{"compound": "AlGaInP3", "space_group": "C2221", "system": "(110)-oriented surface, 5.3 Å slab", "method": "HSE06@PBE", "calculated band gap [eV]": 1.68}
{"compound": "Bi13O20", "space_group": "I23", "system": "Bi-site Te (4-fold site), substituted fraction x = 1/13", "method": "DFT (PBE)", "lattice constant a [Å]": 10.52, "mean distance from the doped site to its 4 nearest neighbours [Å]": 1.998, "change in volume per atom [%]": 1.475}
{"compound": "FePd4", "space_group": "R-3m", "method": "r2SCAN meta-GGA", "density of states within about 0.4 eV of the Fermi level [states/eV per atom]": 0.932, "spin polarisation near the Fermi level [%]": -41.77, "largest spin moment on one atom [μB]": 3.316}
{"compound": "Al7As3P4", "space_group": "R3m", "system": "neutral As vacancy (site 3 of 3), 42-atom simulation cell", "method": "HSE03", "calculated widest gap near the Fermi level [eV]": 0.673, "calculated gap between filled and empty levels [eV]": 0.000}
{"compound": "alpha-tin selenide", "space_group": "Pnma", "system": "two-dimensional crystal, 2 monolayers", "method": "DFT-LDA", "electron affinity [eV]": 3.89, "measured": "SnSe (orthorhombic (GeS-type, Pnma)): electron affinity 4.03 eV ((100) face, photoemission plus optical absorption)"}
{"compound": "ZrSiC2", "space_group": "P63mc", "system": "(11-20) surface, 6.7 Å film", "method": "PET-OMAD-S (machine-learned potential)", "surface energy [J/m²]": 1.41}
{"compound": "C2MoN4Ta4W", "space_group": "Cm", "method": "DFT (PBEsol)", "volume [Å³ per atom]": 11.1}
{"compound": "N3V2", "space_group": "P-3m1", "method": "DFT (PBEsol)", "lattice constant a [Å]": 2.780, "lattice constant c [Å]": 6.195, "density [g/cm³]": 5.762, "mean distance to the nearest neighbour [Å]": 1.740, "shortest distance between two atoms [Å]": 1.332}
{"compound": "BHf4NO2", "space_group": "P2/m", "method": "DFT (PBEsol)", "volume [Å³ per atom]": 12.0}
{"compound": "GeSi", "space_group": "P1", "system": "Si-site Mn (site 5 of 5), substituted fraction x = 1/15", "method": "HSE06 hybrid DFT", "calculated gap between filled and empty levels [eV]": 0.000, "net spin moment of the cell [μB]": 3, "largest spin moment on one atom [μB]": 3.962}
{"compound": "Ag3Mg", "space_group": "Cmmm", "method": "DFT-LDA", "density of states within about 0.4 eV of the Fermi level [states/eV per atom]": 0.283}
{"compound": "theophrastite (H2NiO2)", "system": "two-dimensional crystal, 3 monolayers", "method": "r2SCAN+rVV10", "mean electron effective mass [electron masses]": 0.74}
{"compound": "HfN6Ti4Zr", "space_group": "C2/m", "system": "(100)-oriented surface, 9.2 Å slab", "method": "r2SCAN meta-GGA", "work function [eV]": 3.23}
{"compound": "C6NbTa5", "space_group": "C2/m", "system": "(100)-oriented surface, 14.2 Å slab", "method": "PET-OMAD-S (machine-learned potential)", "surface energy [J/m²]": 3.47}
{"compound": "iron antimonate (FeSbO4)", "space_group": "I41md", "system": "(110)-oriented surface, 9.4 Å slab", "method": "CHGNet 0.3.0 (machine-learned potential)", "surface energy [J/m²]": 0.82}
{"compound": "β-AlGaO3", "system": "(100)-oriented surface, 17.9 Å slab", "method": "r2SCAN meta-GGA", "surface energy [J/m²]": 0.63}
{"compound": "Cl8HfTi", "space_group": "P2", "method": "PBE+D3(BJ)", "lattice constant a [Å]": 6.050, "lattice constant b [Å]": 7.278, "lattice constant c [Å]": 6.199}
{"compound": "diamond-cubic germanium", "system": "(001)-oriented surface, H-passivated thin film, t = 4.3 Å", "method": "r2SCAN meta-GGA", "ionization potential [eV]": 5.62}
{"compound": "TaN", "space_group": "P-6m2", "system": "Hf substituting for Ta, under -2.4% of biaxial strain in the (0001) plane, 5.56% Hf", "method": "r2SCAN+SOC", "density of states within about 0.4 eV of the Fermi level [states/eV per atom]": 0.121}
{"compound": "arsenic triselenide (As2Se3)", "system": "two-dimensional crystal", "method": "PET-OMAD-S (machine-learned potential)", "formation energy [eV per atom]": -0.06}
{"compound": "CoB", "space_group": "Pnma", "system": "(001) surface, 7.8 Å film", "method": "r2SCAN meta-GGA", "work function [eV]": 5.20}
{"compound": "Ni2O4Zn", "space_group": "I41/a", "method": "r2SCAN meta-GGA", "remark": "doubtful: it includes the strain energy of another functional's geometry", "formation energy [eV per atom]": -1.27}
{"compound": "F6GeKRb", "space_group": "P3m1", "system": "(11-20)-oriented surface, 11.7 Å slab", "method": "HSE06@PBE", "ionization potential [eV]": 9.71}
{"compound": "NbO4Zr", "space_group": "P-4m2", "system": "O-site P (next to 2 Nb), substituted fraction x = 1/16", "method": "PW91", "density of states within about 0.4 eV of the Fermi level [states/eV per atom]": 0.283}
{"compound": "Al5As3P2", "space_group": "R3m", "system": "neutral As vacancy (site 3 of 3), 40-atom supercell, referenced to the pure elements", "method": "DFT (PBE)", "remark": "doubtful: it includes the strain energy of another functional's geometry", "formation energy [eV]": 3.58}
{"compound": "15R-silicon carbide", "space_group": "R3m", "system": "neutral Si antisite on the C site (site 2 of 5), 40-atom simulation cell", "method": "DFT (PBEsol)", "mean outward shift of the defect site's first shell of neighbours [Å]": 0.231, "largest shift of a host atom [Å]": 0.308}
{"compound": "Cd2MgO6Zn3", "space_group": "Pmmm", "method": "DFT (PBEsol)", "volume [Å³ per atom]": 10.9}
{"compound": "AgAu2In2Pd5", "space_group": "Pm", "method": "DFT (PBEsol)", "formation energy [eV per atom]": -0.16}
{"compound": "AlCrMnSb", "space_group": "P21", "system": "(001)-oriented surface, 5.0 Å slab", "method": "DFT (PBE)", "density of states within about 0.2 eV of the Fermi level [states/eV per atom]": 0.859, "spin polarisation near the Fermi level [%]": -16.30, "largest spin moment on one atom [μB]": 3.253}
{"compound": "S2Se2SnTa", "space_group": "P3m1", "method": "rSCAN", "density of states within about 0.4 eV of the Fermi level [states/eV per atom]": 0.292}
{"compound": "tetragonal molybdenum dioxide", "system": "(100)-oriented surface, 9.3 Å slab", "method": "DFT-LDA", "remark": "doubtful: it includes the strain energy of another functional's geometry", "surface energy [J/m²]": 1.59}
{"compound": "AlB2-type VB2", "space_group": "P6/mmm", "system": "(11-20) surface, 6.0 Å film", "method": "DFT-LDA", "calculated band gap [eV]": 0.00, "measured": "bulk VB2 (P6/mmm): band gap 0 eV (a metal, no gap)"}